ScIn₂Al₃N₆ (P31m) by PBEsol → unit-cell edge length a 5.685 Å, cell length c 5.435 Å
corundum-type Ti₂O₃ (R3̄c), (0001) slab, slab thickness = 4.6 Å by PBE → electron work function 3.28 eV [experimental value: Ti2O3 (R-3c): work function = 3.9 eV (single crystal, (10-12) face, UHV cleaved)]
Sc₂ZnS₄ thiospinel, neutral V_Sc, relative to the pure elements, supercell of 28 atoms by PET-OMat-S (machine-learned potential) → E_form 8.35 eV
TaSiC2 (P63mc), In substituting for Ta, 1 in 8 by PBE → unit-cell edge length a 3.216 Å, cell length c 11.20 Å, average bond length at the dopant site (4 nearest neighbors) 2.209 Å, atomic volume change ΔΩ/Ω_0 0.888 %
Nb₃CN₂ (P6̄m2), Hf_Nb (next to 3 C and 3 N), 1-in-12 replacement by PW91 → N(E) within ~0.4 eV of E_F 0.425 states/eV per atom
WMoS₃Se (Cm), nanosheet, 1 ML by LDA (remark: doubtful) → E_vac − E_CBM 4.41 eV
ordered Cd₀.₅Hg₀.₅Te (P3m1), (112̄0) slab, slab thickness = 9.4 Å by PW91 (remark: doubtful: it includes the strain energy of another functional's geometry) → surface energy σ 0.12 J m⁻²
Pd₂PtNi₃Ge₂Si (Pm) by PBE → V/N 13.9 Å³/atom
MgCuP (Pnma), (100) slab, slab thickness = 6.5 Å by PBEsol → electron work function 2.93 eV
BAs (P6₃/mmc), nanosheet, 3 ML by rev-vdW-DF2 → ionization energy 5.14 eV
Be₃ZnS₂Te₂ (R3m), (112̄0) slab, slab thickness = 9.6 Å by PBE → surface energy σ 0.28 J m⁻²
Sc₃InAlN₅ (I4mm), (110) slab, slab thickness = 4.4 Å by RPBE → ionization energy 3.35 eV
AuCu₃, thin (111)-oriented layer, thickness ≈ 11 Å, Pd substituted for the outermost Cu by r2SCAN → electron work function 5.10 eV
PdGe, thin (001)-oriented layer, thickness ≈ 10 Å, Al substituted for the outermost Ge by PBE (remark: doubtful) → N(E) within ~0.2 eV of E_F 0.287 states/eV per atom
Fe3Ni2 (P4/mmm), Co substituting for Ni (site 2 of 2), 25% Co by PBE → N(E) within ~0.4 eV of E_F 0.937 states/eV per atom, spin polarisation in the vicinity of the Fermi level -40.08 %, net spin magnetic moment per cell 18.87 Bohr magnetons, maximum spin magnetic moment on a single atom 2.647 Bohr magnetons
LuGaAl₂O₆ (R3) by LDA → formation enthalpy -3.21 eV/atom
Zn₃InGaO₆ (R3m), Mg_In, 1-in-4 replacement by PBE → unit-cell edge length a 3.313 Å, cell length c 42.18 Å, average bond length at the dopant site (6 nearest neighbors) 2.165 Å, atomic volume change ΔΩ/Ω_0 -1.232 %
Ni₈Ag₂Cu₂SnSb₃ (I4/mmm) by PBEsol (remark: doubtful: the cell and its end members may not have kept one structure) → E_mix (ref. Ni₄AgCuSn₂ and Ni₄AgCuSb₂, both P4/mmm) 0.956 meV per atom
GaN, (101̄0) slab, slab thickness = 8.3 Å by r2SCAN+rVV10 → E_vac − E_CBM 3.96 eV [experimental value: electron affinity = 4.06 eV ((10-10) face, scanning tunnelling spectroscopy in vacuum)]
HfZr₂CN₂ (P3m1), vanadium substitutional on hafnium, 1-in-4 replacement by PBE → unit-cell edge length a 3.248 Å, cell length c 7.944 Å, average bond length at the dopant site (6 nearest neighbors) 2.266 Å, atomic volume change ΔΩ/Ω_0 -1.694 %
face-centered cubic Zr, (001) slab, slab thickness = 11.3 Å by r2SCAN → electron work function 3.80 eV [experimental value: Zr (P63/mmc): work function = 4.21 eV (polycrystal, thermionic)]
ordered AgBr₀.₇₅Cl₀.₂₅ (Pm3̄m), Li_Ag (next to 4 Br and 2 Cl), 1-in-16 replacement by AM05 (remark: doubtful: it includes the strain energy of another functional's geometry) → substitution energy -2.70 eV
WMo₆ (C2/m) by PET-OMAD-S (machine-learned potential) → V/N 15.4 Å³/atom
MAX-phase Ti₂AlN, (112̄0) slab, slab thickness = 4.5 Å by r2SCAN → electron work function 3.70 eV
WSSe (P3̄m1), I_Se, 1-in-8 replacement by LDA (remark: doubtful: it includes the strain energy of another functional's geometry) → substitution energy 1.56 eV
LiHg2Bi (Fm-3m), neutral Li-on-Hg antisite, 32-atom cell, from the pure elements by PET-MAD-S 1.6 (machine-learned potential) → E_form -0.67 eV
HfMoN2 (P-6m2), neutral N vacancy (next to 2 Hf and 3 Mo), 32-atom cell by PBEsol → N(E) within ~0.4 eV of E_F 0.465 states/eV per atom
tetrataenite (FeNi), (110) slab, slab thickness = 3.5 Å by PBEsol → magnetic moment 1.79 μB per atom
thortveitite-type In₂Si₂O₇, neutral V_Si, 33 atoms/cell by PBE (remark: doubtful) → maximum spin magnetic moment on a single atom 0.854 Bohr magnetons
NbSSe (R3m), sheet, 3 layers by PBE+D3(BJ) → N(E) within ~0.2 eV of E_F 0.863 states/eV per atom
Na2Pt (Cmcm), under +1.5% of biaxial strain in the (10-10) plane by optB88-vdW → calculated HOMO-LUMO gap 0.079 eV
MgZn₂O₃ (Imm2), (010) slab, slab thickness = 9.7 Å by PBEsol → calculated smallest direct gap 1.776 eV [experimental value: MgZn2O3 (alloy, P63mc): band gap = 3.99 eV (film, optical transmission)]